WNbTe4 [Cm] by PBE+D3(BJ) → formation energy -0.26 eV/atom
NbW2CN2 [C2] by optB88-vdW → density of states within about 0.4 eV of the Fermi level 0.276 states/eV per atom
FeNi [Pmmn] by LDA → magnetic moment 1.49 μB/atom [observed: Fe0.5Ni0.5 (alloy, Fm-3m): saturation moment per atom 1.56 μB (single crystal, 300 K, disordered, volume magnetization)]
Ru2LuSi2 [I4/mmm] by PBE → lattice constant a 4.158 Å, lattice constant c 9.473 Å [observed: a = 4.136, c = 9.417 Å]
Mg2PbIBr5 [Pm] by PBEsol+D3(BJ) → hole mass (harmonic mean over directions) 0.790 m_e, energy of mixing from PbMg2I6 and PbMg2Br6 in the R3m structure 13.44 meV/atom
TiTaSiGe [Cm], (010) surface, 3.6 Å film by PBE → mean distance to the nearest neighbour 2.576 Å, distance between the film's outermost nuclei 2.183 Å, shortest distance between two atoms 2.565 Å
WSe2, neutral vacancy on the Se sublattice in a sheet, supercell size: 36 atoms by HSE03 (remark: doubtful) → ionization potential 5.44 eV
BiPdSb [P-1] by LDA → lowest optical phonon at the zone centre (negative if imaginary) 53.04 cm⁻¹
PtTiGe2(100) slab [Pmn21], 3.7 Å thick by PBEsol (remark: doubtful: the gap is so narrow that the bands may be crossed or inverted) → calculated band gap 0.03 eV
ZnLiN [F-43m], neutral N self-interstitial, supercell size: 48 atoms by PBE → calculated widest gap near the Fermi level 0.380 eV, calculated gap between filled and empty levels 0.000 eV [observed: undoped ZnLiN (F-43m): band gap 1.91 eV (at an unstated temperature)]
YF3 [Pnma], (010) surface, 3.5 Å film by PBE0@PBE → ionization potential 11.37 eV
ordered Sc0.6In0.2Ga0.2N [Cm] by r2SCAN → mean electronic relative permittivity 8.678
ThGeTe(100) slab [I4/mmm], 4.2 Å thick by r2SCAN → electron affinity 4.93 eV
ordered W0.5Mo0.5SeTe [P3m1], Nb substituting for W, substituted fraction x = 1/4 by r2SCAN (remark: doubtful: it includes the strain energy of another functional's geometry) → substitution energy -1.23 eV
SrCd2Sb2, (11-20) film, about 9 Å thick, with As for the outermost Sb by HSE06 → ionization potential 4.03 eV
HgS [P63mc], (10-10) surface, 10.8 Å film by PBE (remark: doubtful: it includes the strain energy of another functional's geometry) → surface energy 0.24 J/m2
Hg3Ru9BC2 [P-3m1] by PBEsol → magnetic moment 0.14 μB/atom
Ni3CoHf2Si4(010) slab [Cm], 3.7 Å thick by r2SCAN (remark: doubtful: the cells may differ in a second way, such as a distortion that only some of them made, so their differences needn't come from the stated change) → density of states at the Fermi level 0.468 states/eV per atom
ordered Zr0.5Hf0.5Si(010) slab [P21/m], 3.8 Å thick by r2SCAN → work function 3.94 eV
Ga5InN6 [P3m1], neutral vacancy on the N sublattice (site 5 of 6), supercell size: 36 atoms by PBEsol (remark: doubtful: the moment doesn't fit the electron count, so bands are partly filled on this k-mesh) → net spin moment of the cell 0.875 μB, largest spin moment on one atom 0.088 μB
SnBaNaKO4 [P-1] by PBEsol → energy of mixing from K2BaSnO4 and Na2BaSnO4 in the C2/m structure 14.27 meV/atom
ordered Sn0.5Ge0.25Si0.25 [Pmm2] by PBE+D3(BJ) → formation energy 0.13 eV/atom
ZrS2 [P63/mmc], free-standing 2D crystal, 2-layer slab by PBE+D3(BJ) → electron affinity 5.99 eV
Pt2Mo-type Ni2V(010) slab [Immm], 3.5 Å thick by LDA → work function 4.82 eV
B20 NiSi(001) slab, 4.5 Å thick by PBE → work function 4.63 eV [observed: NiSi (Pnma): work function 4.7 eV]
Sn2Cu5Ag [Amm2], Co substituting for Cu (site 1 of 3), substituted fraction x = 1/20 by PBEsol → substitution energy 0.37 eV
ordered In0.5Ga0.5S0.5Se0.5 [R3m], free-standing 2D crystal, 4-layer slab by r2SCAN+D4 → calculated smallest direct gap 0.840 eV
ordered In0.5Al0.5N [Pna21], O substituting for N (site 2 of 2), doped with 12.5% oxygen by rSCAN → calculated widest gap near the Fermi level 1.569 eV, calculated gap between filled and empty levels 0.000 eV [observed: In0.5Al0.5N (alloy, wurtzite, P63mc): optical gap 2.56 eV (film, sputtered on sapphire, degenerate n-type 10^20-10^21 cm-3, Burstein-Moss shifted)]
SiSn [P63mc], (10-10) surface, 11.0 Å film, hydrogen-capped by PBEsol → ionization potential 4.43 eV
3R-MoSSe by rVV10 → volume 19.8 Å³/atom
AlCsBr4(001) slab [Pnma], 5.1 Å thick by WC → electron affinity 1.68 eV
Rh [Cmcm] by PET-OMat-S (machine-learned potential) → volume 14.1 Å³/atom [observed: Rh (Fm-3m): volume 13.75 Å³/atom (diffraction)]